DFT results

Compound & Symmetry & System & Theory & Remark & Result & expt. \\
\hline
CsCl-type LaHg & Pm-3m & - & DFT-PBEsol & - & density of electronic states g(E) within roughly 0.2 eV on either side of the Fermi level 1.355 states/eV per atom; average Fermi velocity 3.554 10⁵ m/s; m.p. 1449 K & melting point = 1351 K (thermal analysis) \\
Bi2Li2O3S & Imm2, #44 & - & PBE+D3(BJ) & - & hole eff. mass (directional harmonic avg.) 0.929 mₑ & - \\
NPr & Fm-3m, #225 & +1% biaxial strain in the (001) plane & DFT-HSE06 & doubtful: the cells may be in different spin or electronic states, so their differences needn't come from the stated change & magnetic moment per atom 0.98 μB/atom & - \\
Pb4SSe2Te & C2/m, #12 & +2% uniaxial strain along [010] & GFN1-xTB (tight binding) & - & cell volume per atom 26.1 Å^3/atom & - \\